Compound & Space group & System & Method & Volume [Å³ per atom] & lab value \\
\hline
orthorhombic Mg2BaSb2 & Cmc21, #36 & - & PET-OMat-S (machine-learned potential) & 32 & Mg2BaSb2 (P-3m1): volume = 31.92 Å³/atom (diffraction) \\
monoclinic WNbZr2C4 & C2/m, #12 & uniaxially strained by -1.2% along [100] & r2SCAN meta-GGA & 12 & - \\
tetragonal Pb2Fe2La & I4/mmm, #139 & - & DFT (PBEsol) & 22 & - \\
orthorhombic Mo2WTaSe8 & Pmm2, #25 & - & GFN1-xTB (tight binding) & 19 & - \\